Computed values

Calculations on barium carbonate (BaCO3) in #160 (+0.5% biaxial strain parallel to (0001)) with HSEsol yield a cell volume per atom of 15 Å³ per atom. Experiment gives unstrained BaCO3 (Pnma) a volume of 15.23 Å³/atom (diffraction). With LDA, we obtain for NbTi3Si2Ge2 in Pmmm a density of states within about 0.2 eV of the Fermi energy of 0.623 states/eV per atom. With r2SCAN, we obtain for RbScTe2 in R3m a cell volume per atom of 34 Å³ per atom. With r2SCAN, we obtain for Ba3PtO4 in #139 a cell volume per atom of 18 Å³ per atom. Calculations on RbAlPH in P63mc with TASK yield an average electron effective mass of 0.39 m_e. Calculations on Zr4AuZn3 in #123 with PET-OMat-S (machine-learned potential) yield an elastic constant C44 of 62.60 GPa, a polycrystalline Poisson's ratio ν (Hill average) of 0.378, a longitudinal sound speed in the polycrystalline material of 4.186 km/s, a polycrystalline shear wave velocity of 1.854 km/s and a θ_D from the mean sound velocity of 233.6 K. Calculations on In2Ge2ScGaTe6 in #5 with r2SCAN yield a formation energy of -0.4 eV atom⁻¹. Calculations on SrCa2Zr3N6 in #12 with LDA (remark: doubtful: it includes the strain energy of another functional's geometry) yield a formation energy of -1.8 eV atom⁻¹. With PBEsol, we obtain for ordered Rb1.5K0.5Po in #115 a cell volume per atom of 52 Å³ per atom. With MS0, we obtain for In2Ga5P4As3 in Cm (remark: doubtful: it includes the strain energy of another functional's geometry) a formation energy of -0.3 eV atom⁻¹. With HSE06, we obtain for Ta4Mo3 in #191 (remark: doubtful: it includes the strain energy of another functional's geometry) a formation energy of 0.0 eV atom⁻¹. With r2SCAN, we obtain for AuCu5Al2 in #139 a phonon-limited basal-plane resistivity at room temperature of 5.199 micro-ohm cm, an e-ph resistivity at room temperature (I ∥ c) of 6.224 micro-ohm cm, a λ_ep of 0.331 and an average distance an electron travels between collisions at room temperature of 14.72 nm. Calculations on Ta4GaSi in #97 (at the lattice parameters of Zr4GaSi) with r2SCAN yield a ρ_0λ along c of 10.61 10⁻¹⁶ Ω m². Calculations on ZnGa2STe2Se in #1 (-0.8% biaxial strain parallel to (100)) with r2SCAN (remark: without LO-TO splitting) yield a maximum zone-center phonon frequency (no LO-TO splitting) of 322 cm^-1. With evGW@r²SCAN, we obtain for AuAlS2 in #49 a calculated direct band gap of 2.734 eV. With HSE06, we obtain for NbVFe in #74 (+1.2% biaxial strain parallel to (010)) a calculated bandgap of 0.0 eV. With r2SCAN, we obtain for HfSiO4 in I41/amd (-1% biaxial strain in the (110) plane) (remark: without LO-TO splitting) a maximum zone-center phonon frequency (no LO-TO splitting) of 1041 cm^-1. In experiments on unstrained HfSiO4 (I41/amd), the highest zone-centre phonon is 1018 cm⁻¹ (Raman spectroscopy). Calculations on ordered Mg0.2Zn0.8S0.6Te0.4 in #119 with PET-OMat-S (machine-learned potential) yield an isotropic shear modulus μ (Hill approximation) of 15.62 GPa, a Hill-averaged Young's modulus of 42.69 GPa, an elastic constant C11 of 94.19 GPa, an elastic constant C12 of 23.60 GPa, an elastic constant C13 of 42.60 GPa and an elastic constant C33 of 74.43 GPa. With rev-vdW-DF2, we obtain for BaSrCl4 in R-3m an elastic constant C33 of 47.89 GPa, an elastic constant C44 of 17.21 GPa, a polycrystalline Poisson's ratio ν (Hill average) of 0.333, a longitudinal sound speed in the polycrystalline material of 3.957 km/s, a polycrystalline shear wave velocity of 1.978 km/s and a θ_D from the mean sound velocity of 210.3 K. Calculations on Ba2RuZnO6 in #225 (-2% [111] uniaxial strain) with HSE06 (remark: not the ground state; doubtful: the cells may be in different spin or electronic states, so their differences needn't come from the stated change) yield a calculated bandgap of 0.9 eV. With LDA, we obtain for Sn7PbO12 in #1 an average electron effective mass of 0.90 m_e. With r2SCAN, we obtain for La3NiAg2 in #123 a formation energy of -0.2 eV atom⁻¹. With r2SCAN, we obtain for K2BaSnI6 in #146 (+0.8% [11-20] uniaxial strain) a lowest optical-branch frequency at the BZ center (negative for an imaginary mode) of 28.56 cm^-1. With PET-OMat-S (machine-learned potential), we obtain for Zn2GeSiSb4 in I-42m (remark: metallic, and in good metals electrons carry most of the heat; the lattice part leaves out scattering by electrons, so may be too high) a lowest optical-branch frequency at the BZ center (negative for an imaginary mode) of 49.10 cm^-1, an average κ_L at room temperature of 11.62 W/(m K), a κ_ph(300 K) perpendicular to the c axis of 12.04 W/(m K), a κ_L along the c axis at room temperature of 10.76 W/(m K) and a Tr(κ_L)/3 at room temperature with zero isotopic mass variance of 11.91 W/(m K).